Computed values

[r²SCAN] BaMg3AgIn [P-6m2]: net spin moment = 0.0 μB/atom
[Boltzmann equation in PET-MAD, on a structure that the potential relaxed and DFT didn't] Mg3ZnO4 [I4/mmm], temperature: 300: proportion of lattice thermal conductivity due to interband phonon tunnelling at 300 K (Boltzmann transport, machine-learned interatomic potential) = 3.58 %, fractional four-phonon scattering rate Γ4/Γ_tot of heat-carrying phonons at 300 K from the Boltzmann transport equation (BTE) using an ML interatomic potential = 6.7 %, κ-weighted median phonon MFP (MLIP, BTE, 300 K) = 111.8 nm, phonon thermal conductivity along a at 300 K from the BTE with MLIP force constants = 20.09 W/(m K), lattice thermal conductivity κb at 300 K from BTE calculations with an ML potential = 20.09 W/(m K), c-axis lattice thermal conductivity at 300 K from the Boltzmann transport equation with a machine-learned potential = 17.88 W/(m K)
[r²SCAN] Ca2Mg(CO3)3 [Cc], (10-1) slab: surface energy γ = 0.8 J/m2
[r2SCAN+rVV10] Ge3SeS2 [P21/m]: shear modulus of elasticity = 19 GPa, Young's modulus = 46 GPa
[HSE06] B1 InN: calculated smallest direct band-gap energy Eg,dir = 1.95 eV, volumetric mass density = 8.58 g/cm^3, ΔE vs. competing phases = 281 meV per atom; vs measured: InN (P63mc): band gap = 0.7 eV (photoluminescence), density = 6.81 g/cm³ (298 K)
[HSE06] Li3AuCdAlAs3 [C2221]: formation enthalpy = -0.6 eV atom⁻¹
[r²SCAN] MgZn4S5 [I-4], (130) slab: surface energy γ = 0.7 J/m2
[GGA-PBEsol] Li6Os8Rh7 [P-3m1]: bulk modulus K = 176 GPa